DFT results

crystal	symmetry	functional	V/N [A^3/atom]	expt.
ScTiPd2	P4/mmm	DFT-r2SCAN	16.9	-
Ba2Ca2Au4BiSb3	Cm	SevenNet-0 (machine-learned potential)	29.4	-
Mg6ZnIn2	P-62m	r2SCAN+rVV10	21.2	-
Sr3Zn6Ga3PbGe2	Fmm2	DFT-r2SCAN	21.1	-
WSeO6	R-3	DFT-r2SCAN	10.8	-
RbNbO3	R3m	DFT-PBEsol	13.4	RbNbO3 (P-1): volume = 17.27 Å³/atom (diffraction)
TaNb3Pt12	Fmm2	DFT-r2SCAN	15.6	-
Pd4AuSnAs2	Immm	PET-MAD-S 1.6 (machine-learned potential)	17.3	-